First-principles data

ordered Mg0.75Cd0.25Te (P-43m, cubic) / HSE06+D3 / average volume per atom: 32.4 A^3/atom
BiScNa (I4/mmm, tetragonal) / r2SCAN+rVV10 / average volume per atom: 28.6 A^3/atom
Hf22UMgO24N16 (P1, triclinic) / r2SCANh / average volume per atom: 13.9 A^3/atom
Nb8Ba3HO13 (Cmmm, orthorhombic) / r2SCAN / average volume per atom: 13.4 A^3/atom
Fe3C (P6322) / r2SCAN / average volume per atom: 10.2 A^3/atom [expt.: Fe3C (Pnma): volume 9.66 Å³/atom (20 K, diffraction)]
Na3Mo3Sb2As (P21/m), no spin / r2SCAN+rVV10 / average volume per atom: 22.7 A^3/atom
Zn2VO4F (Pmn21) / r2SCAN+rVV10 / average volume per atom: 16.9 A^3/atom
Mo7Si15BAsO48 (P1, triclinic) / r2SCAN+U / average volume per atom: 12.0 A^3/atom
SnNi3 (Pmmn, orthorhombic) / r2SCAN / average volume per atom: 12.5 A^3/atom [expt.: SnNi3 (Fm-3m): volume 13.37 Å³/atom (diffraction)]
Al2YLuO6 (Pmn21, orthorhombic) / r2SCAN / average volume per atom: 10.1 A^3/atom
ordered Hf0.5Ti0.5O2 (I41md, tetragonal) / r2SCAN / average volume per atom: 11.5 A^3/atom
NbTiC (P3m1, trigonal) / r2SCAN / average volume per atom: 13.6 A^3/atom